Calculated properties

| formula | space group | case | theory | remark | result | measured |
|---|---|---|---|---|---|---|
| hexagonal Zr₄MgAlC₂ | P-6m2 | - | PET-OMat-S (machine-learned potential) | - | shear modulus (Hill average) 56.15 GPa; Young's modulus (Hill average) 141.0 GPa; elastic constant C11 208.4 GPa; elastic constant C12 61.53 GPa; elastic constant C13 39.14 GPa; elastic constant C33 174.3 GPa | - |
| tetragonal CrSi₂ | I4/mmm | - | MACE-MPA-0 (machine-learned potential) | - | shear modulus (Hill average) 144.6 GPa; Young's modulus (Hill average) 352.3 GPa; energy relative to the P6422 structure -5.35 meV/atom; Poisson's ratio (Hill average) 0.218; longitudinal speed of sound in a polycrystal 8.907 km/s; transverse speed of sound in a polycrystal 5.349 km/s | CrSi2 (P6222): shear modulus = 153.3 GPa (single crystal), Young's modulus = 347 GPa, Poisson's ratio = 0.18 |
| CdSnO3 | R32 | - | MACE-MPA-0 (machine-learned potential) | - | shear modulus (Hill average) 47.27 GPa; Young's modulus (Hill average) 127.3 GPa; elastic constant C11 225.0 GPa; elastic constant C12 132.7 GPa; elastic constant C13 90.05 GPa; elastic constant C33 186.4 GPa | - |
| hexagonal Ni₂Cu₂CdGe | P-6m2 | - | PET-OMat-S (machine-learned potential) | - | shear modulus (Hill average) 24.26 GPa; Young's modulus (Hill average) 68.57 GPa; elastic constant C11 187.5 GPa; elastic constant C12 142.7 GPa; elastic constant C13 70.90 GPa; elastic constant C33 243.9 GPa | - |
| monoclinic CdMnS₂ | Cm | - | PET-OMat-S (machine-learned potential) | - | shear modulus (Hill average) 15.65 GPa; Young's modulus (Hill average) 42.95 GPa; Poisson's ratio (Hill average) 0.372; longitudinal speed of sound in a polycrystal 4.390 km/s; transverse speed of sound in a polycrystal 1.982 km/s; elastic Debye temperature 230.3 K | - |
| cubic AlCo₃ | Pm-3m | - | MACE-MPA-0 (machine-learned potential) | - | shear modulus (Hill average) 51.72 GPa; Young's modulus (Hill average) 140.3 GPa; elastic constant C11 185.4 GPa; elastic constant C12 151.8 GPa; elastic constant C44 104.7 GPa; Poisson's ratio (Hill average) 0.356 | - |
| naquite (FeSi) | - | - | PBE | - | shear modulus (Hill average) 139.2 GPa; Young's modulus (Hill average) 344.7 GPa; elastic constant C11 382.2 GPa; elastic constant C12 138.3 GPa; elastic constant C44 152.0 GPa | shear modulus = 116.5 GPa (ultrasonic interferometry with synchrotron X-rays), Young's modulus = 310 GPa, C11 = 316.7 GPa (single crystal, 300 K), C12 = 113 GPa (single crystal, 300 K), C44 = 125.2 GPa (single crystal, 300 K) |
| Hg3SSeTe | P3m1 | - | PBE | doubtful | shear modulus (Hill average) 11.66 GPa; Young's modulus (Hill average) 31.92 GPa; elastic constant C11 58.02 GPa; elastic constant C12 32.87 GPa; elastic constant C13 28.10 GPa; elastic constant C33 69.09 GPa | - |
| Fe2PI | P-6m2 | - | PET-OMat-S (machine-learned potential) | - | shear modulus (Hill average) 23.04 GPa; Young's modulus (Hill average) 60.54 GPa; elastic constant C11 93.43 GPa; elastic constant C12 31.48 GPa; elastic constant C13 29.05 GPa; elastic constant C33 124.4 GPa | - |
| tetragonal CsY₂CAs | P4mm | - | PET-MAD-S 1.6 (machine-learned potential) | - | shear modulus (Hill average) 16.00 GPa; Young's modulus (Hill average) 40.17 GPa; elastic constant C11 69.94 GPa; elastic constant C12 38.06 GPa; elastic constant C13 9.04 GPa; elastic constant C33 30.04 GPa | - |
| monoclinic Mn₃Fe₄Ni | C2/m | - | SevenNet-0 (machine-learned potential) | doubtful: it relaxed to a cell whose proportions differ from the given one's by over 8% | shear modulus (Hill average) 58.70 GPa; Young's modulus (Hill average) 150.5 GPa | - |
| hexagonal AgH | P6₃mc | - | MACE-MPA-0+D3(BJ) (machine-learned potential) | - | shear modulus (Hill average) 26.71 GPa; Young's modulus (Hill average) 73.51 GPa; elastic constant C11 135.3 GPa; elastic constant C12 81.94 GPa; elastic constant C13 79.95 GPa; elastic constant C33 135.5 GPa | - |
| rhombohedral Co₃GeSi₄ | R3 | - | GFN1-xTB (tight binding) | - | shear modulus (Hill average) 21.29 GPa; Young's modulus (Hill average) 60.85 GPa; elastic constant C11 188.6 GPa; elastic constant C12 128.4 GPa; elastic constant C13 119.8 GPa; elastic constant C33 175.3 GPa | - |
| InSb | - | - | MACE-MPA-0+D3(BJ) (machine-learned potential) | - | shear modulus (Hill average) 16.92 GPa; Young's modulus (Hill average) 45.09 GPa; elastic constant C11 56.50 GPa; elastic constant C12 39.05 GPa; elastic constant C44 26.31 GPa; Poisson's ratio (Hill average) 0.333 | shear modulus = 23 GPa (isotropic average), Young's modulus = 61.9 GPa (zincblende, isotropic polycrystal average), C11 = 64.7 GPa (cubic), C12 = 35.6 GPa (zincblende), C44 = 30.2 GPa (single crystal, 300 K), Poisson's ratio = 0.298 (isotropic average of measured elastic constants) |
| trigonal Ga₄Te₂SeS | P3m1 | - | PET-OMAD-S+D3(BJ) (machine-learned potential) | - | shear modulus (Hill average) 21.71 GPa; Young's modulus (Hill average) 54.41 GPa; elastic constant C11 85.23 GPa; elastic constant C12 26.92 GPa; elastic constant C13 16.19 GPa; elastic constant C33 53.35 GPa | - |
| cubic ZrN | Fm-3m | on the lattice of TiN | CHGNet 0.3.0 (machine-learned potential) | - | shear modulus (Hill average) 116.2 GPa; Young's modulus (Hill average) 333.4 GPa; elastic constant C11 1301 GPa; elastic constant C12 623.8 GPa; elastic constant C44 45.53 GPa; Poisson's ratio (Hill average) 0.435 | unstrained ZrN (fcc, Fm-3m): Young's modulus = 510 GPa; unstrained ZrN (rock salt, Fm-3m): shear modulus = 153 GPa (average shear modulus) |
| Zn2SSe | P3m1 | - | PET-OMat-S (machine-learned potential) | - | shear modulus (Hill average) 29.42 GPa; Young's modulus (Hill average) 76.20 GPa; elastic constant C11 103.2 GPa; elastic constant C12 46.05 GPa; elastic constant C13 34.74 GPa; elastic constant C33 120.4 GPa | - |
| TaCuAl10 | R-3 | - | PET-OMat-S (machine-learned potential) | - | shear modulus (Hill average) 32.12 GPa; Young's modulus (Hill average) 86.25 GPa; elastic constant C11 130.9 GPa; elastic constant C12 71.25 GPa; elastic constant C13 61.67 GPa; elastic constant C33 176.7 GPa | - |
| sphalerite (ZnS) | - | - | PBEsol | - | shear modulus (Hill average) 34.67 GPa; Young's modulus (Hill average) 90.74 GPa; elastic constant C11 107.1 GPa; elastic constant C12 64.99 GPa; elastic constant C44 48.41 GPa | shear modulus = 31.2 GPa (β), Young's modulus = 75 GPa (zincblende), C11 = 104 GPa (cubic, single crystal), C12 = 65.34 GPa (cubic, single crystal, 298 K), C44 = 43.6 GPa (cubic, single crystal) |
| rhombohedral ordered AlP₀.₂As₀.₈ | R3m | - | SevenNet-0+D3(BJ) (machine-learned potential) | - | shear modulus (Hill average) 34.39 GPa; Young's modulus (Hill average) 90.12 GPa; Poisson's ratio (Hill average) 0.310; Vickers hardness (empirical estimate) 5.192 GPa; longitudinal speed of sound in a polycrystal 5.996 km/s; transverse speed of sound in a polycrystal 3.144 km/s | - |
| orthorhombic GeS | Pnma | - | rVV10 | - | shear modulus (Hill average) 18.93 GPa; Young's modulus (Hill average) 47.02 GPa; Poisson's ratio (Hill average) 0.242 | - |
| L12 ScPd₃ | Pm-3m | - | SevenNet-0 (machine-learned potential) | - | shear modulus (Hill average) 39.95 GPa; Young's modulus (Hill average) 109.6 GPa; elastic constant C11 184.2 GPa; elastic constant C12 122.0 GPa; elastic constant C44 47.21 GPa; Poisson's ratio (Hill average) 0.372 | - |
| monoclinic WGe₂SiO₈ | C2 | - | PET-OMat-S (machine-learned potential) | - | shear modulus (Hill average) 17.02 GPa; Young's modulus (Hill average) 33.14 GPa; Poisson's ratio (Hill average) -0.026; longitudinal speed of sound in a polycrystal 2.926 km/s; transverse speed of sound in a polycrystal 2.096 km/s; elastic Debye temperature 260.9 K | - |
| tetragonal MgCdNi₄O₈ | I-4m2 | - | PET-OMat-S (machine-learned potential) | - | shear modulus (Hill average) 50.01 GPa; Young's modulus (Hill average) 132.9 GPa; elastic constant C11 230.7 GPa; elastic constant C12 50.77 GPa; elastic constant C13 109.4 GPa; elastic constant C33 163.6 GPa | - |
| monoclinic W₃HfSi₅ | Cm | - | MACE-MPA-0 (machine-learned potential) | - | shear modulus (Hill average) 117.3 GPa; Young's modulus (Hill average) 299.6 GPa; Poisson's ratio (Hill average) 0.278; longitudinal speed of sound in a polycrystal 5.925 km/s; transverse speed of sound in a polycrystal 3.287 km/s; elastic Debye temperature 444.0 K | - |
| trigonal Ge₃Pb₂C₃ | P3m1 | - | PET-OMat-S (machine-learned potential) | - | shear modulus (Hill average) 39.12 GPa; Young's modulus (Hill average) 100.6 GPa; elastic constant C11 234.6 GPa; elastic constant C12 58.79 GPa; elastic constant C13 7.26 GPa; elastic constant C33 133.7 GPa | - |
| tetragonal InGa₅Sc₂N₈ | P-42m | - | MACE-MPA-0 (machine-learned potential) | - | shear modulus (Hill average) 59.66 GPa; Young's modulus (Hill average) 154.9 GPa; elastic constant C11 179.8 GPa; elastic constant C12 101.9 GPa; elastic constant C13 102.5 GPa; elastic constant C33 176.9 GPa | - |
| hexagonal Ti₃Nb₂Al₃ | P6₃/mcm | - | PET-MAD-S 1.6 (machine-learned potential) | - | shear modulus (Hill average) 55.74 GPa; Young's modulus (Hill average) 144.2 GPa; elastic constant C11 215.1 GPa; elastic constant C12 86.89 GPa; elastic constant C13 68.37 GPa; elastic constant C33 178.6 GPa | - |
| trigonal In₂AlP₃ | P3m1 | on the lattice of In2AlAs3 | PET-OMAD-S (machine-learned potential) | - | shear modulus (Hill average) 31.84 GPa; Young's modulus (Hill average) 76.03 GPa; elastic constant C11 88.33 GPa; elastic constant C12 20.51 GPa; elastic constant C13 14.69 GPa; elastic constant C33 96.00 GPa | - |
| Ga6Sb5As | P3m1 | - | MACE-MPA-0 (machine-learned potential) | - | shear modulus (Hill average) 25.52 GPa; Young's modulus (Hill average) 65.33 GPa; elastic constant C11 90.27 GPa; elastic constant C12 32.42 GPa; elastic constant C13 25.35 GPa; elastic constant C33 98.24 GPa | - |
| trigonal CdZnSSe | P3m1 | - | PET-OMat-S (machine-learned potential) | - | shear modulus (Hill average) 20.89 GPa; Young's modulus (Hill average) 55.31 GPa; elastic constant C11 76.79 GPa; elastic constant C12 38.73 GPa; elastic constant C13 34.50 GPa; elastic constant C33 104.6 GPa | - |
| Ni | - | - | MACE-MPA-0 (machine-learned potential) | - | shear modulus (Hill average) 94.93 GPa; Young's modulus (Hill average) 248.4 GPa; elastic constant C11 290.1 GPa; elastic constant C12 179.1 GPa; elastic constant C44 136.0 GPa; Poisson's ratio (Hill average) 0.308 | shear modulus = 75 GPa (fcc), Young's modulus = 207 GPa (fcc, average), C11 = 251 GPa (298 K), C12 = 147.3 GPa (cubic, single crystal, 298 K), C44 = 124 GPa (single crystal, resonant frequency in saturating field), Poisson's ratio = 0.306 (isotropic, unmagnetised) |